Calculated properties

Sn<sub>3</sub>GeO<sub>4</sub> in P2<sub>1</sub>, no. 4, -1% (010) biaxial strain / rev-vdW-DF2 (remark: doubtful) / hole effective mass (harmonic mean over directions) 1.153 mₑ
Rb4Si2GeCS2 in Cm / DFT (PBE) / minimum first-shell distance around Si 1.816 Å / largest Si–ligand distance in the first coordination shell 1.816 Å
MnP-type nickel monosilicide in Pnma, no. 62 / DFT (PBE) / volume 12.2 Å³/atom [measured: volume = 12.09 Å³/atom (diffraction)]
PbTi<sub>2</sub>SnO<sub>6</sub> in P4mm, no. 99 / r2SCAN meta-GGA / volume 13.3 Å³/atom
LiCuS in P6<sub>3</sub>/mmc, no. 194 / HSE06 hybrid DFT / calculated lowest direct band-gap energy E<sub>dir</sub> 1.761 eV
Ca<sub>3</sub>LuNiO<sub>6</sub> in R-3c, no. 167 / r2SCAN meta-GGA / net magnetization 0.09 μB per atom
Mg<sub>2</sub>AsI in R3m, no. 160 / PET-OMat-S (machine-learned potential) / Voigt–Reuss–Hill shear modulus 7.85 GPa / VRH Young's modulus 20.58 GPa / elastic stiffness c11 54.15 GPa / elastic stiffness c12 28.08 GPa / elastic stiffness c13 6.27 GPa / elastic stiffness c33 15.50 GPa
SrFe<sub>2</sub>HfO<sub>6</sub> in R3, no. 146, biaxially strained by +3% in the (0001) plane, cell otherwise fixed / optB88-vdW / hole effective mass (harmonic mean over directions) 3.155 mₑ / maximum spin magnetic moment on a single atom 3.788 μB
NiFe<sub>2</sub> in C2/m, no. 12 / DFT (PBEsol) / net magnetization 0.00 μB per atom
Ca<sub>4</sub>BiSbO in I4mm, no. 107 / DFT (PBEsol) / E<sub>form</sub> -1.63 eV/atom
Y2SiGeO7 in Cm, -3% uniaxial strain along [010], other dimensions held / r2SCAN meta-GGA / calculated lowest direct band-gap energy E<sub>dir</sub> 5.200 eV
CrTiNbN<sub>3</sub> in P-3m1, no. 164, ordered, space group P-3m1, 0% unlike pairs / DFT (PBE) (remark: doubtful: it includes the strain energy of another functional's geometry) / ΔE relative to the P3m1 configuration 16.98 meV atom⁻¹